{"compound": "GeO2", "space_group": "P42/mnm", "system": "on the lattice of TiO2", "method": "PBEsol", "remark": "doubtful", "static k value": 21.9, "measured": "unstrained GeO2 (P42/mnm): static permittivity 14.5 (single crystal, in the basal plane, infrared reflectance)"}
{"compound": "wurtzite LiF", "system": "(0001)-plane biaxial strain: +2%", "method": "PBEsol", "static k value": 4.6, "measured": "unstrained LiF (Fm-3m): static permittivity 9.27 (293 K, at 1 MHz)"}
{"compound": "Ga3Al5N8", "space_group": "Pm", "method": "r2SCAN", "static k value": 8.8}
{"compound": "α-quartz SiO2", "space_group": "P3221", "system": "at 1.5 GPa", "method": "r2SCAN", "static k value": 4.5, "measured": "SiO2 (quartz, P3121) at ambient pressure: static permittivity 4.6 (at 1 kHz)"}
{"compound": "ordered Sn0.25Si0.75O2", "space_group": "Cmmm, No. 65", "system": "-1.2% axial strain in the [100] direction", "method": "PBEsol", "static k value": 13.8}
{"compound": "ordered AlAs0.5P0.5", "space_group": "P-4m2, No. 115", "system": "+3% axial strain in the [001] direction", "method": "LDA", "static k value": 11.1}
{"compound": "AlN", "space_group": "F-43m, No. 216", "system": "keeping the GaN lattice", "method": "PBEsol", "static k value": 9.4, "measured": "AlN (F-43m): static permittivity 8.07 (film, from the ellipsometric dielectric function)"}
{"compound": "sinoite (Si2N2O)", "system": "-0.5% axial strain in the [001] direction", "method": "PBE", "static k value": 6.2, "measured": "unstrained Si2N2O (Cmc21): static permittivity 4.8 (ceramic, at 10 GHz)"}
{"compound": "CaF2", "space_group": "Fm-3m, No. 225", "system": "+1% axial strain in the [001] direction", "method": "PBEsol", "static k value": 8.0, "measured": "unstrained CaF2 (Fm-3m): static permittivity 6.76 (at 100 kHz)"}
{"compound": "LiH2N", "space_group": "I-4, No. 82", "method": "PBE+D3(BJ)", "static k value": 6.2}
{"compound": "CrO3", "space_group": "Ama2, No. 40", "system": "+0.75% axial strain in the [001] direction", "method": "PBE+D3(BJ)", "static k value": 6.5}
{"compound": "O2-LiCoO2", "space_group": "P63mc", "system": "-2.25% biaxial strain in the (0001) plane, other dimensions held", "method": "PBEsol", "remark": "doubtful", "static k value": 14.4}
{"compound": "ordered NaCl0.5Br0.5", "space_group": "R-3m, No. 166", "system": "(10-10)-plane biaxial strain: +1%", "method": "PBE", "static k value": 7.1}
{"compound": "ordered In0.5Al0.5N", "space_group": "P3m1, No. 156", "method": "PBE", "remark": "doubtful", "static k value": 11.3}
{"compound": "1T-HfS2", "space_group": "P-3m1, No. 164", "system": "+3% biaxial strain in (0001), no Poisson relaxation", "method": "PBE+D3(BJ)", "static k value": 31.4, "measured": "unstrained HfS2 (CdI2 type, P-3m1): static permittivity 23.1 (in the basal plane, 298 K, infrared reflectance)"}
{"compound": "Li2BrI", "space_group": "R3m", "method": "PBEsol", "static k value": 5.0}